PBEsol gives TiRu3Al2 (space group P-3m1) a volume of 13.5 Å³ per atom.

PET-OMAD-S (machine-learned potential) predicts that Ti4FeRe3 (space group Im-3m) has a volume of 14.2 Å³ per atom.

AM05 gives LuN2 (space group Fm-3m) a volume of 12.5 Å³ per atom.

PBE predicts that fcc calcium metal has a volume of 40.0 Å³ per atom. Experiment gives Ca (Fm-3m) a volume of 43.63 Å³/atom (299 K, diffraction).

PET-OMat-S (machine-learned potential) gives TiWN (space group I4_1md) a volume of 12.3 Å³ per atom.

PBEsol predicts that α-zirconium (space group P6_3/mmc) (uniaxial strain ε = -1.2% along [11-20]) has a volume of 22.4 Å³ per atom. In the lab, unstrained Zr (P63/mmc) shows a volume of 23.28 Å³/atom (diffraction).

LDA gives C (space group R-3m) (at 1 GPa) a volume of 8.7 Å³ per atom. Measurements on C (Fd-3m) at ambient pressure find a volume of 5.67 Å³/atom (303 K, diffraction).

LAK predicts that rock-salt potassium iodide has a volume of 43.9 Å³ per atom. Measurements on it find a volume of 44.09 Å³/atom (diffraction).

PBE predicts that SrCa2NSb (space group P4/mmm) has a volume of 24.8 Å³ per atom.

PBEsol predicts that VWN2 (space group Imm2) has a volume of 9.2 Å³ per atom.

MACE-MPA-0 (machine-learned potential) predicts that vanadium diantimonide (space group I4/mcm) has a volume of 20.3 Å³ per atom. In the lab, it shows a volume of 20.18 Å³/atom (293 K, diffraction).

EAM (force field) gives TaAl (space group Pm-3m) a volume of 18.1 Å³ per atom.

PBEsol gives Ge2Si (space group I41/amd) (+1% biaxial strain in the (001) plane) a volume of 22.2 Å³ per atom.

PBE predicts that WRu2Ag (space group Fm-3m) has a volume of 15.2 Å³ per atom.

PET-OMat-S (machine-learned potential) predicts that calcium dibromide (space group Fm-3m) has a volume of 30.8 Å³ per atom. Experiment gives CaBr2 (Pnnm) a volume of 32.74 Å³/atom (diffraction).

LDA gives ordered ZnTe0.5S0.5 (space group P-4m2) a volume of 22.5 Å³ per atom.

PET-OMAD-S (machine-learned potential) predicts that cubic perovskite CsHgF3 (space group Pm-3m) (at 2.5 GPa) has a volume of 18.3 Å³ per atom. Experiment gives CsHgF3 (Pm-3m) at ambient pressure a volume of 19.09 Å³/atom (diffraction).

Tersoff (force field) predicts that wurtzite zinc monoxide (space group P6_3mc) ((0001) in-plane biaxial strain of +1.6%) has a volume of 12.0 Å³ per atom. In the lab, unstrained ZnO (P63mc) shows a volume of 11.90 Å³/atom (293 K, diffraction).

MEAM (force field) predicts that fcc copper (under an applied pressure of 3 GPa) has a volume of 11.6 Å³ per atom. Measurements on Cu (Fm-3m) at ambient pressure find a volume of 11.83 Å³/atom (diffraction).

PET-OMAD-S (machine-learned potential) gives In3N2As (space group P3m1) a volume of 19.1 Å³ per atom.

rev-vdW-DF2 predicts that carborundum (space group P-6m2) ((0001) in-plane biaxial strain of -1%) has a volume of 13.5 Å³ per atom. When unstrained SiC (R3m) is measured, the volume is 10.34 Å³/atom (diffraction).

LDA gives LiIrIn2 (space group Fm-3m) a volume of 16.2 Å³ per atom. Measurements on it find a volume of 16.88 Å³/atom (diffraction).

PBEsol gives D022 NbPd3 a volume of 14.9 Å³ per atom. In experiments on it, the volume is 15.01 Å³/atom (diffraction).

MACE-MPA-0 (machine-learned potential) predicts that Sc2BC2 (space group I4/mmm) has a volume of 11.7 Å³ per atom.

PBEsol gives cubic sodium monosulfide ((001) in-plane biaxial strain of +1%) a volume of 23.2 Å³ per atom. Experiment gives unstrained Na2S (Fm-3m) a volume of 23.39 Å³/atom (diffraction).

PBEsol predicts that LiPtGa2 (space group Fm-3m) has a volume of 14.1 Å³ per atom. Measurements on it find a volume of 13.87 Å³/atom (diffraction).

r2SCAN predicts that Ba2InVO6 (space group Fm-3m) has a volume of 13.4 Å³ per atom.

SCAN predicts that B2 LuZn (space group Pm-3m) has a volume of 20.2 Å³ per atom. When it is measured, the volume is 21.27 Å³/atom (diffraction).

PBEsol predicts that K2PdC2 (space group P-3m1) has a volume of 23.5 Å³ per atom.

Buckingham (force field) predicts that anatase titanium(IV) oxide (under an applied pressure of 5 GPa) has a volume of 11.0 Å³ per atom. Experimentally, TiO2 (I41/amd) at ambient pressure has a volume of 11.36 Å³/atom (diffraction).

PET-MAD-S 1.6 (machine-learned potential) predicts that HT-lithium cobalt dioxide (under an applied pressure of 3 GPa) has a volume of 7.8 Å³ per atom. As measured, LiCoO2 (R-3m) at ambient pressure has a volume of 8.06 Å³/atom (diffraction).

r2SCAN gives W2Ta (space group P-3m1) a volume of 16.5 Å³ per atom.